MACE-MPA-0 (machine-learned potential) gives CaNiSi2 (P63/mmc) a volume of 17.4 Å³/atom.

r²SCAN predicts that HfTiCu (I4mm) (-1.5% uniaxial strain along [100]) has a volume of 16.8 Å³/atom.

PBE0 predicts that In7NP6 (R3m, rhombohedral) has a volume of 24.1 Å³/atom.

PET-OMat-S (machine-learned potential) predicts that w-boron nitride (P63mc, hexagonal) (-0.5% biaxial strain in the (11-20) plane) has a volume of 5.9 Å³/atom. In the lab, unstrained BN (F-43m) shows a volume of 5.91 Å³/atom (diffraction).

MACE-MPA-0 (machine-learned potential) predicts that MgZn4STe4 (I-4, tetragonal) has a volume of 28.5 Å³/atom.

SevenNet-0 (machine-learned potential) predicts that barium metastannate (R-3c, rhombohedral) (remark: doubtful) has a volume of 14.7 Å³/atom. As measured, BaSnO3 (Pm-3m) has a volume of 13.87 Å³/atom (diffraction).

r²SCAN predicts that CsInMo2O8 (P-3m1, trigonal) has a volume of 20.2 Å³/atom.

PBEsol predicts that LaCu2BiO2Se2 (P4mm, tetragonal) has a volume of 17.1 Å³/atom.

LDA predicts that In3GaP3As (Amm2, orthorhombic) has a volume of 24.2 Å³/atom.

SevenNet-0 (machine-learned potential) predicts that ZrZnGa (C2/m) has a volume of 17.5 Å³/atom.

WC predicts that ordered GaP0.4As0.6 (I-4m2, tetragonal) has a volume of 22.0 Å³/atom.

PBEsol gives wolframite indium orthotantalate (P2/c, monoclinic) (+1% uniaxial strain along [010]) a volume of 12.1 Å³/atom. In experiments on unstrained InTaO4 (P2/c), the volume is 11.98 Å³/atom (diffraction).

LAK predicts that Mg6IrCu2 (P-3m1, trigonal) has a volume of 17.3 Å³/atom.

PBEsol predicts that Cu3Au-type CrPt3 has a volume of 14.4 Å³/atom. As measured, it has a volume of 14.52 Å³/atom (diffraction).

LAK predicts that CuSnBi (P63mc) (at 4 GPa) has a volume of 25.4 Å³/atom.

PET-MAD-S 1.6+D3(BJ) (machine-learned potential) gives alpha-PbO2-type germanium(IV) oxide (-0.75% biaxial strain in the (001) plane) a volume of 9.0 Å³/atom. In experiments on unstrained GeO2 (P42/mnm), the volume is 9.26 Å³/atom (diffraction).

MACE-MPA-0+D3(BJ) (machine-learned potential) gives magnesium metastannate (P21/m, monoclinic) a volume of 13.8 Å³/atom.

PBEsol gives Fr4BiAsSb4 (Fmm2, orthorhombic) a volume of 48.0 Å³/atom.

r2SCAN+D4 predicts that AgZn2InO4 (I-42m, tetragonal) has a volume of 13.6 Å³/atom.

HSE06 gives Fe2NiSn (F-43m, cubic) a volume of 13.7 Å³/atom.

PET-OMat-S (machine-learned potential) predicts that Ga2Te3 (I41md) has a volume of 37.2 Å³/atom.

r²SCAN gives Li2AgF3 (Immm, orthorhombic) a volume of 10.8 Å³/atom.

PBEsol gives Sr3MgAg2 (P4/mmm, tetragonal) a volume of 30.5 Å³/atom.

SevenNet-l3i5 (machine-learned potential) gives CuGa3As2Te2 (P-4m2) a volume of 25.9 Å³/atom.